{"formula": "Zn2SeTe", "sg": "R3m", "xc": "PET-OMAD-S+D3(BJ) (machine-learned potential)", "remark": "without LO-TO splitting", "highest phonon wavenumber at q = 0 (without LO–TO splitting) [cm-1]": 224}
{"formula": "indium (In)", "sg": "P6_3/mmc", "xc": "DFT-LDA", "remark": "without LO-TO splitting", "highest phonon wavenumber at q = 0 (without LO–TO splitting) [cm-1]": 110}
{"formula": "TiTeO4", "sg": "Cmmm", "xc": "DFT (PBEsol)", "remark": "without LO-TO splitting", "highest phonon wavenumber at q = 0 (without LO–TO splitting) [cm-1]": 666}
{"formula": "MgCu2-type Al2Lu", "xc": "DFT (PBE)", "remark": "without LO-TO splitting", "highest phonon wavenumber at q = 0 (without LO–TO splitting) [cm-1]": 412}
{"formula": "sulfur (S)", "sg": "P3_221", "xc": "DFT (PBE)", "remark": "without LO-TO splitting", "highest phonon wavenumber at q = 0 (without LO–TO splitting) [cm-1]": 488, "experiment": "S (Fddd): highest zone-centre phonon 477 cm⁻¹ (the highest of the modes with A_g symmetry, below 20 K, by vibrational spectroscopy)"}
{"formula": "Al2NP", "sg": "P3m1", "case": "+1.2% uniaxial strain along [1-100]", "xc": "PET-OMAD-S (machine-learned potential)", "remark": "without LO-TO splitting", "highest phonon wavenumber at q = 0 (without LO–TO splitting) [cm-1]": 642}
{"formula": "MnZnO3", "sg": "I4/mcm", "xc": "DFT (PBEsol)", "remark": "without LO-TO splitting", "highest phonon wavenumber at q = 0 (without LO–TO splitting) [cm-1]": 919}
{"formula": "Ga2In5SbAs6", "sg": "R3m", "xc": "PET-OMAD-S (machine-learned potential)", "remark": "without LO-TO splitting", "highest phonon wavenumber at q = 0 (without LO–TO splitting) [cm-1]": 247}
{"formula": "cubic CaTiO3", "sg": "Pm-3m", "xc": "DFT (PBE)", "remark": "without LO-TO splitting", "highest phonon wavenumber at q = 0 (without LO–TO splitting) [cm-1]": 560}
{"formula": "Ga2AlP3", "sg": "P3m1", "case": "on the lattice of Ga2AlAs3", "xc": "DFT-LDA", "remark": "without LO-TO splitting", "highest phonon wavenumber at q = 0 (without LO–TO splitting) [cm-1]": 392}
{"formula": "SnNiRe2", "sg": "Ama2", "xc": "PET-OMat-S (machine-learned potential)", "remark": "without LO-TO splitting", "highest phonon wavenumber at q = 0 (without LO–TO splitting) [cm-1]": 232}
{"formula": "rock-salt titanium nitride", "sg": "Fm-3m", "xc": "DFT (PBE)", "remark": "without LO-TO splitting", "highest phonon wavenumber at q = 0 (without LO–TO splitting) [cm-1]": 508}
{"formula": "delafossite TaAgN2", "xc": "DFT (PBE)", "remark": "without LO-TO splitting", "highest phonon wavenumber at q = 0 (without LO–TO splitting) [cm-1]": 714}
{"formula": "GeSe", "case": "sheet, +3% biaxial strain in its plane", "xc": "AM05", "remark": "without LO-TO splitting", "highest phonon wavenumber at q = 0 (without LO–TO splitting) [cm-1]": 245}
{"formula": "InSc4BN6", "sg": "P3m1", "xc": "MACE-MPA-0 (machine-learned potential)", "remark": "without LO-TO splitting", "highest phonon wavenumber at q = 0 (without LO–TO splitting) [cm-1]": 1077}
{"formula": "hcp titanium", "xc": "DFT (PBEsol)", "remark": "without LO-TO splitting", "highest phonon wavenumber at q = 0 (without LO–TO splitting) [cm-1]": 194}